- CrMnB3 [Cmcm, No. 63]: r2SCAN meta-GGA incompressibility 233 GPa
- CuFe2GaTe4 [I-42m, No. 121]: HSE06 hybrid DFT total magnetic moment per atom 0.00 μB/atom
- Li3SbO4 (lithium orthoantimonate) [P2/c, No. 13]: r2SCAN meta-GGA volume per atom 9.4 Å³/atom; vs measured: volume 9.49 Å³/atom (293 K, diffraction)
- D019 Co3Pt(20-21): r2SCAN meta-GGA surface formation energy 2.33 J m-2
- Mn2Ge [P63/mmc, No. 194]: r2SCAN meta-GGA maximum local magnetic moment 3.69 μB, J_s 0.00 T, absolute spin polarisation at the Fermi level 0.00 %, FM stabilisation energy against the most favourable competing order -58 meV per magnetic atom
- τ-Sc2Ni21B6: r2SCAN meta-GGA incompressibility 230 GPa
- TiWP2 [Imm2]: r2SCAN meta-GGA incompressibility 197 GPa
- 4H-barium manganese trioxide: HSE06 hybrid DFT total magnetic moment per atom 0.00 μB/atom
- V7O13 [P1, No. 1]: r2SCAN+U volume per atom 10.1 Å³/atom; vs measured: V7O13 (P-1): volume 9.93 Å³/atom (diffraction)
- In8SbP7 [F-43m]: r2SCAN+rVV10 ΔE_f -0.30 eV atom⁻¹
- Sc4Fe4Ge7 [I4/mmm, No. 139]: PBEsol+DMFT at 600 K with a fixed double counting, paramagnetic E_g (DMFT, paramagnetic) 0.0 eV, ratio of the DMFT effective mass to the band mass 2.08, DMFT electronic specific heat coefficient per formula unit 98.8 mJ/(mol K²), maximum instantaneous local moment along a single axis (DMFT) 1.95 μB, max. long-lived local moment m_z (DMFT, PM phase) 0.92 μB
- Ba3ZnSi3 [Imm2, No. 44]: r2SCAN meta-GGA ΔE_f -0.49 eV atom⁻¹
- GdCu3Fe4O12 [Im-3, No. 204]: r2SCAN+U spin-spiral stabilization energy relative to the most stable collinear configuration 0.0 meV per magnetic atom, share of the cost of twisting the spins removed by exchange frustration 10 %, angle away from parallel or antiparallel alignment for the spiral's nearest rotating spins 0.00 deg, turn angle per unit length of the magnetic spiral 0 ° per nm
- cubic perovskite potassium zinc trifluoride: an optimally tuned hybrid with spin-orbit coupling calculated bandgap 9.47 eV
- SrBr2 (strontium dibromide) [Pnma, No. 62]: HSE06 hybrid DFT calculated E_g (direct) 5.64 eV
- MnCoB3 [Cmcm]: r2SCAN meta-GGA volume per atom 7.8 Å³/atom